DFT results

formula  space group  expt.  functional  volume [Å^3/atom]
Na2AlSi3ON5  P31  -  DFT-r2SCAN  11
CsCl-type TiRe  -  volume = 14.95 Å³/atom (diffraction)  DFT-r2SCAN  15
Ta2N3F  C2/m, no. 12  -  DFT-r2SCAN  14
HfTa3Ni3Al5  Cm, no. 8  -  DFT-r2SCAN  15
Ta4CN  P21/c  -  r2SCAN+rVV10  13
Hg3AlTe3Br3  R3, no. 146  -  r2SCAN+rVV10  33
Er2MgIr3  P4/mmm, no. 123  -  DFT-r2SCAN  18
Ti2SnO  P6_3/mmc, no. 194  -  DFT-r2SCAN  15
SiO2  I-42d, no. 122  SiO2 (P3221): volume = 12.55 Å³/atom (diffraction)  DFT-r2SCAN  15
V2W2Ru  I4/mmm, no. 139  -  DFT-r2SCAN  14
hexagonal WO3  P6/mmm  volume = 14.99 Å³/atom (diffraction)  DFT-r2SCAN  15
DyZrP2  R-3m, no. 166  -  DFT-r2SCAN  20
Mg2Zn3Si2O8(O2)  C2221  -  DFT-r2SCAN  12
Ta6CN2  P-31m, no. 162  -  r2SCAN+rVV10  13
Ta3AlC2 MAX phase  -  volume = 13.18 Å³/atom (293 K, diffraction)  DFT-r2SCAN  13
MgPd  P4/mmm  MgPd (Pm-3m): volume = 15.19 Å³/atom (diffraction)  DFT-r2SCAN  16